Calculated properties

RbKAu<sub>4</sub>P<sub>2</sub> (I-4) / MACE-MPA-0 (machine-learned potential) / elastic stiffness constant C<sub>11</sub> 22.42 GPa / elastic stiffness constant C<sub>12</sub> 23.15 GPa / elastic stiffness constant C<sub>13</sub> 44.87 GPa / elastic stiffness constant C<sub>33</sub> 100.5 GPa / elastic stiffness constant C<sub>44</sub> -0.49 GPa
Cs<sub>3</sub>Ag<sub>3</sub>Sb<sub>2</sub> (R-3m) / HSE06 / calculated minimum direct band gap 1.967 eV
Sc<sub>2</sub>O<sub>2</sub>S (scandium oxysulfide) (P-3m1) / r2SCAN / E<sub>form</sub> -3.36 eV/atom [lab value: Sc2O2S (hexagonal, P63/mmc): formation enthalpy -1828 kJ/mol (298 K)]
Sr<sub>2</sub>CuSn<sub>3</sub> (Cm) / MACE-MPA-0 (machine-learned potential) / E<sub>form</sub> -0.46 eV/atom
CdI2-type silicon disulfide, under 3 GPa pressure / LDA / volume per atom 16.3 Å³ per atom [lab value: SiS2 (I-42d) at ambient pressure: volume 21.34 Å³/atom (diffraction)]
alpha-cristobalite silica (P4<sub>1</sub>2<sub>1</sub>2) / PET-OMAD-S (machine-learned potential) / volume per atom 14.9 Å³ per atom [lab value: volume 14.27 Å³/atom (diffraction)]
Sr3In2As4 (C2/m) / HSE06 / volume per atom 30.9 Å³ per atom
TaNbSb<sub>2</sub>O<sub>10</sub> (Amm2) / r2SCAN / average electron effective mass 1.05 mₑ